We ran DFT-r2SCAN on AlAg3 in C2/c and found that its electronic DOS in a window of about ±0.2 eV centered on the Fermi energy is 0.252 states/eV per atom.
Experiment gives LaNbO4 (C2/c) an optical gap of 4.35 eV (from a fit that allows for excitons, at an unstated temperature, by diffuse reflectance, on a powder). When an Au(Nb) center in fergusonite lanthanum niobate (1 in 4) is calculated with MS1, the calculated largest energy gap near the Fermi level is 1.867 eV and the calculated energy of the lowest unoccupied state relative to the highest occupied state is 1.867 eV.